WRh (No. 62) / DFT (r2SCAN) / magnetization M 0.00 μB/atom
La2MgNi2 (P4/mbm) / DFT (r2SCAN) / bulk modulus 57 GPa
PtGaSe3 (No. 164) / rev-vdW-DF2 / formation energy from the elements -0.43 eV per atom
Sr3PtBi2(101) (No. 62) / r2SCAN+rVV10 / surface formation energy 0.60 J m⁻²
CaLaAlSiO6 (No. 216) / DFT (r2SCAN) / magnetization M 0.00 μB/atom
ThPtGe (No. 194) / DFT (r2SCAN) / atomic volume 21.9 Å3/atom
LaPaO4 (No. 141) / DFT-PBEsol / bulk modulus 197 GPa
K2MgNiSi2O7(20-21) (No. 149) / r2SCAN+U / surface formation energy 0.87 J m⁻²
LaFe8Sc15S32 (R-3m) / DFT (r2SCAN) / formation energy from the elements -1.70 eV per atom
AcTaO4 (No. 15) / r2SCAN+rVV10 / atomic volume 14.6 Å3/atom
RbCuTe(001) (No. 129) / r2SCAN+rVV10 / ionization potential (IP) 1.58 eV
GaSiS (No. 166) / r2SCAN+rVV10 / shear modulus of elasticity 28 GPa / E 69 GPa
Tl2Nb4O11 (No. 5) / hybrid DFT (HSE06) / calculated direct gap Eg^dir 3.03 eV / calculated band gap with SOC 2.98 eV
magnesium aluminate spinel, Na interstitial / the study of a defect (r2SCAN, against HSE06's band edges) / defect formation energy for a midgap Fermi level, minimized over the allowed atomic chemical potentials 2.21 eV / formation energy of interstitial Na at mid-gap, referenced to elemental Na 2.18 eV
AgCuMgSiTe3Se (No. 7), carriers: holes / HSE06 with spin-orbit coupling where it matters, at 300 K / valence-band DOS effective mass md* from HSE06 0.48 m_e
NaIn7Sb7 (No. 156) / r2SCAN+rVV10 (remark: without spin-orbit coupling) / calculated bandgap 0.00 eV
LiMg4S4Cl (No. 139) / r2SCAN+rVV10 / static dielectric constant for point-charge screening 13.2
TaGa (No. 63) / DFT (r2SCAN) / shear modulus of elasticity 79 GPa / E 207 GPa
Ca4AgTe5 (P3m1) / DFT (r2SCAN) / magnetization M 0.00 μB/atom
Ag24OS7Br8 (No. 2) / r2SCANh / formation energy from the elements -0.28 eV per atom
Rb2TaNbO6 (No. 99) / hybrid DFT (HSE06) / calculated direct gap Eg^dir 3.19 eV / calculated band gap with SOC 3.16 eV
L10 TiIr / DFT (r2SCAN) / atomic volume 14.9 Å3/atom [experiment: volume = 15.21 Å³/atom (diffraction)]
Pt2Ga2Al (No. 164) / DFT (r2SCAN) / shear modulus of elasticity 60 GPa / E 160 GPa
CrCo2Pd4 (No. 12) / DFT (r2SCAN) / atomic volume 14.0 Å3/atom
Mg7Zn3Ni5O15 (No. 107) / hybrid DFT (HSE06) / formation energy from the elements -2.09 eV per atom
Ca3Si2O7 (Ima2) / DFT (r2SCAN) / bulk modulus 92 GPa
LaPa3N4(001) (No. 129) / DFT (r2SCAN) / surface formation energy 0.30 J m⁻²
WTeO6 (No. 148) / r2SCAN+U / bulk modulus 82 GPa
CaMg7O8 (No. 225) / DFT (r2SCAN) / calculated density 3.55 g/cc / energy relative to the most stable decomposition products 64 meV per atom / atomization energy per atom 5.24 eV per atom
PbVO3Cl (No. 62) / r2SCAN+rVV10 / magnetization M 0.00 μB/atom
CoTiTaO6 (No. 35) / r2SCAN+U / shear modulus of elasticity 123 GPa / E 317 GPa
Co3GaB(110) (No. 221) / DFT (r2SCAN) / surface formation energy 1.95 J m⁻²